Calculated properties

formula & space group & theory & remark & volume [Å³/atom] & experiment \\
\hline
NbSn2S6 & P-31m & r2SCAN+D3(BJ) & - & 22.5 & - \\
tetragonal Ba-Mg-Ag-Zn compound BaMg2AgZn & No. 107 & PET-MAD-S 1.6 (machine-learned potential) & - & 26.1 & - \\
monoclinic titanium indium nitride (Ti3InN) & No. 12 & PET-OMAD-S (machine-learned potential) & - & 14.7 & - \\
La5CoSn & P4/mmm & SevenNet-l3i5 (machine-learned potential) & - & 30.1 & - \\
rhombohedral magnesium hafnium arsenide (MgHfAs2) & No. 160 & PET-OMAD-S (machine-learned potential) & - & 20.5 & - \\
rhombohedral ordered Hf0.75Ti0.25Se2 & No. 166 & HSE06+D3 & - & 25.5 & - \\
BaFeRhAs2 & I-4m2 & r2SCAN+rVV10 & - & 20.3 & - \\
Ti2W2Co3PtSi8 & C2/m & GGA-PBEsol & - & 13.3 & - \\
AuCuIn2Te4 & Fmm2 & PET-OMAD-S+D3(BJ) (machine-learned potential) & - & 30.1 & - \\
orthorhombic lead mercury fluoride (Pb2HgF6) & No. 71 & GGA-PBEsol & - & 16.0 & - \\
hexagonal strontium copper silicide (SrCu3Si2) & No. 194 & r2SCAN+D3(BJ) & - & 16.5 & - \\
orthorhombic Ca-Cu-Al compound CaCuAl & No. 62 & r2SCAN+D3(BJ)-ATM & - & 19.4 & - \\
InGaAl2B2Sb6 & P1 & r2SCAN+D3(BJ) & - & 25.8 & - \\
rhombohedral gold chromium telluride (AuCrTe2) & No. 166 & PET-OMat-S (machine-learned potential) & - & 28.7 & - \\
monoclinic AgBrCl & No. 11 & rVV10 & - & 26.3 & - \\
Ga3Al2As5 & I-4m2 & HSE & - & 22.9 & - \\
monoclinic Cd-Ir-Al-Sn compound Cd2Ir2Al3Sn & No. 8 & SOGGA & - & 17.7 & - \\
monoclinic ordered SbGaS0.5Se2.5 & No. 8 & r2SCAN+D3(BJ) & - & 24.3 & - \\
trigonal cadmium mercury zinc telluride (CdHgZnTe3) & No. 156 & GGA-PBEsol & - & 32.2 & - \\
monoclinic calcium mercury oxide (CaHgO2) & No. 12 & DFT-LDA & - & 16.5 & - \\
MoCuO4-III & - & PET-OMat-S (machine-learned potential) & not the ground state & 11.8 & volume 11.13 Å³/atom (diffraction) \\
WReSe4 & Pmmn & r2SCAN+D3(BJ) & - & 20.4 & - \\
orthorhombic ordered Mg0.4Hg0.6Te & No. 22 & GGA-PBEsol & - & 34.0 & - \\
ScZrCo2 & Fm-3m & HSE & - & 16.6 & - \\